{"formula": "K2HfTaO6", "sg": "P4/mmm", "case": "P4/mmm order with 33% unlike pairs", "xc": "SCAN+rVV10", "calculated bandgap energy [eV]": 0.00}
{"formula": "La2ZnSb4", "sg": "P-4m2", "xc": "SCAN", "calculated bandgap energy [eV]": 0.00}
{"formula": "AsCaCd", "sg": "C2/m", "xc": "HISS", "calculated bandgap energy [eV]": 1.32}
{"formula": "CHN", "sg": "I4mm", "case": "under 2 GPa pressure", "xc": "PBEsol+D3(BJ)", "calculated bandgap energy [eV]": 6.48}
{"formula": "C14H12N2O4", "sg": "P-1", "xc": "SCAN0", "calculated bandgap energy [eV]": 4.83}
{"formula": "Ge2Si", "sg": "P6_3/mmc", "case": "lattice parameters set to Ni2Si values", "xc": "PBEsol", "calculated bandgap energy [eV]": 0.00}
{"formula": "In5O8Sr", "sg": "F-43m", "xc": "PBEsol", "calculated bandgap energy [eV]": 0.00}
{"formula": "4H-SZn", "case": "+1% isotropic strain within the (11-20) plane", "measured": "unstrained SZn (4H, P63mc): band gap 3.85 eV", "xc": "GW (G₀W₀@r2SCAN)", "calculated bandgap energy [eV]": 3.41}
{"formula": "ordered CsMg0.5Cd0.5Sb0.75P0.25", "sg": "Fmm2", "case": "under 1.5 GPa pressure", "xc": "vdW-DF2", "calculated bandgap energy [eV]": 0.31}
{"formula": "Pb7S6Se2Sn", "sg": "P2/m", "xc": "HSE06", "calculated bandgap energy [eV]": 0.54}
{"formula": "BaCoP2V", "sg": "I-4m2", "case": "under 6 GPa pressure", "xc": "PBEsol+DMFT", "calculated bandgap energy [eV]": 0.00}
{"formula": "HgNa2S2SnTe2", "sg": "Fmm2", "xc": "r²SCAN", "calculated bandgap energy [eV]": 0.23}
{"formula": "ordered In0.8Ga0.2Sb", "sg": "R-3m", "measured": "In0.8Ga0.2Sb (alloy, F-43m): band gap 0.23 eV (polycrystal, 300 K, electrical and optical)", "xc": "BLYP", "calculated bandgap energy [eV]": 0.00}
{"formula": "IrTi7", "sg": "Fmmm", "xc": "vdW-DF", "calculated bandgap energy [eV]": 0.00}
{"formula": "Sr4CuO5", "sg": "I4/m", "xc": "HSE06", "calculated bandgap energy [eV]": 2.40}
{"formula": "Ag2GeS2Se2Zn", "sg": "Fmm2", "xc": "HISS+SOC", "calculated bandgap energy [eV]": 1.47}
{"formula": "ordered K0.5Rb2.5AgBr2", "sg": "C2/m", "xc": "HSE06", "calculated bandgap energy [eV]": 2.31}
{"formula": "ordered CdSe0.2Te0.8", "sg": "I-4", "case": "strained +6.75% in shear between [110] and [001]", "measured": "unstrained CdSe0.2Te0.8 (alloy, F-43m): band gap 1.43 eV (photoluminescence)", "xc": "PBE0@PBE", "calculated bandgap energy [eV]": 1.73}
{"formula": "Ni4SbSn3", "sg": "C2/m", "xc": "PBEsol", "calculated bandgap energy [eV]": 0.00}
{"formula": "Ca5Bi2O2", "sg": "P4/mmm", "xc": "PBEsol", "calculated bandgap energy [eV]": 0.59}
{"formula": "Au2BiIn5Ni2", "sg": "P3m1", "xc": "HSE12s+SOC", "calculated bandgap energy [eV]": 0.00}
{"formula": "In4Sb3Se", "sg": "Cmmm", "xc": "BEEF-vdW", "calculated bandgap energy [eV]": 0.00}
{"formula": "I5V", "sg": "P-1", "case": "under 6 GPa pressure", "xc": "rev-vdW-DF2", "calculated bandgap energy [eV]": 0.00}
{"formula": "C3H20Cl2N2O5Pt", "sg": "P-1", "xc": "HSE06+D3(BJ)", "remark": "doubtful: the cell isn't fully relaxed", "calculated bandgap energy [eV]": 3.74}
{"formula": "Bi4HgIn4Te", "sg": "R3m", "xc": "r2SCAN+D3(BJ)", "calculated bandgap energy [eV]": 0.00}
{"formula": "Ag3CuS8Si2Zn2", "sg": "P1", "xc": "HSE06", "calculated bandgap energy [eV]": 2.57}
{"formula": "ordered Hf2.5Ti1.5W3", "sg": "Pm", "xc": "BEEF-vdW", "calculated bandgap energy [eV]": 0.00}
{"formula": "CuPt2", "sg": "Fd-3m", "xc": "HSE06", "calculated bandgap energy [eV]": 0.00}
{"formula": "CaH6IrNa", "sg": "P4/nmm", "xc": "HSEsol", "calculated bandgap energy [eV]": 4.63}
{"formula": "C6H5NO2", "sg": "P-1", "case": "under 2 GPa pressure", "xc": "M06-SX", "calculated bandgap energy [eV]": 4.65}
{"formula": "NbTe4", "sg": "P4/mcc", "case": "under biaxial strain of +1.5% in the (100) plane, other dimensions fixed", "measured": "unstrained NbTe4 (P4/mcc): band gap 0 eV (metallic, no gap)", "xc": "r²SCAN", "calculated bandgap energy [eV]": 0.00}
{"formula": "ordered HfMo0.5W0.5O5", "sg": "Pm", "case": "+0.5% isotropic strain within the (001) plane", "xc": "PBEsol", "calculated bandgap energy [eV]": 0.96}